Computed values

Formula  Space group  Case  Theory  Remark  Result  lab value
MnPdNi2  P4/mmm  -  DFT (PBEsol)  -  single-crystal elastic constant C12 148.9 GPa; single-crystal elastic constant C13 153.7 GPa; single-crystal elastic constant C33 266.6 GPa; single-crystal elastic constant C44 134.9 GPa; largest single-site spin moment (m_max) 3.376 μB; ν (Hill average) 0.286  -
Zr3TiPd2  Amm2  -  TM  -  V/N 19 Å³ per atom  -
orthorhombic O5Ta2  Pmmn  -  PET-MAD-S 1.6+D3(BJ) (machine-learned potential)  without LO-TO splitting  highest Γ-point phonon frequency 969 cm-1  -
ScTiZr6Cu4  I4mm  -2.4% biaxial strain in the (001) plane  r2SCAN meta-GGA  -  V/N 18 Å³ per atom  -
CsKH2  R3m  -  mBEEF  -  hole effective mass (harmonic mean over directions) 1.178 mₑ  -
monoclinic AlLaSSe  Pm  -  r2SCAN meta-GGA  without LO-TO splitting  highest Γ-point phonon frequency 327 cm-1  -
RuRhPt4Al6  I4/mmm  -  HSE06 hybrid DFT  -  V/N 14 Å³ per atom  -
orthorhombic Nb5Si  Cmmm  at the lattice parameters of Nb5Ga  r2SCAN meta-GGA  -  DOS within ~0.2 eV of E_F 0.811 states/eV per atom  -
Y2S2Se  Immm  -  DFT-LDA  -  Debye temperature (elastic) 289.9 K  -
NaLiSeO4  I-4  -  HSE06 hybrid DFT  without LO-TO splitting  highest Γ-point phonon frequency 898 cm-1  -
cubic Bi3Mn4Rh4Sb  P-43m  -  HSE03  -  DOS within ~0.4 eV of E_F 0.552 states/eV per atom; spin polarisation near the Fermi level -5.17 %; largest single-site spin moment (m_max) 4.459 μB; energy of mixing ΔE_mix (reference states: MnRhSb and MnRhBi, both in space group F-43m) 1.137 meV atom⁻¹  -
trigonal NbSSe3W  P3m1  biaxial ε_∥ = -0.8%, (0001) plane  rVV10  without LO-TO splitting  highest Γ-point phonon frequency 368 cm-1  -
Zn6ZrO8  Fm-3m  -  MACE-MPA-0 (machine-learned potential)  -  G_H 43.99 GPa; VRH-averaged elastic modulus E 119.1 GPa; single-crystal elastic constant C11 168.7 GPa; single-crystal elastic constant C12 118.6 GPa; single-crystal elastic constant C44 64.08 GPa; ν (Hill average) 0.353  -
rhombohedral Ag3AuTe2  R32  -  HSE06 hybrid DFT  -  calculated bandgap energy 0.9 eV  Ag3AuTe2 (cubic petzite, I4132): band gap 0.58 eV (powder, 300 K, UV-Vis-NIR diffuse reflectance)
alpha-O2Se  -  biaxial ε_∥ = -3%, (001) plane  MACE-MPA-0+D3(BJ) (machine-learned potential)  -  strain energy E_s 6.538 meV atom⁻¹; average in-plane stress (tensile positive) -2.615 GPa  -
1T-HfS2  P-3m1  P = 1.5 GPa  r2SCAN+D3(BJ)  -  V/N 21 Å³ per atom  -
monoclinic GaS4Sb3Te2  Cm  -  rVV10  -  V/N 27 Å³ per atom  -
monoclinic CsI4K2Rb  P2/m  P = 4 GPa  SevenNet-0 (machine-learned potential)  -  V/N 40 Å³ per atom  -
tetragonal Cu2MnNi  I4/mmm  -  HSE06 hybrid DFT  -  lowest zone-center optical phonon frequency (negative if imaginary) 158.8 cm-1  -
tetragonal Ge4IrPt  P4/mmm  -  DFT (PBEsol)  -  formation energy per atom -0.3 eV/atom  -
orthorhombic AlCdInO4  Imma  -  DFT (PBEsol)  -  formation energy per atom -2.0 eV/atom  -
orthorhombic ordered ZnS0.5Se0.5  Pmc21  -  Stillinger-Weber (force field)  -  V/N 21 Å³ per atom  -
cubic AlRu  P213  -  vdW-DF3-opt1  -  DOS within ~0.2 eV of E_F 0.770 states/eV per atom  -
rhombohedral RbScTe2  R-3m  -  DFT-LDA  without LO-TO splitting  highest Γ-point phonon frequency 240 cm-1  -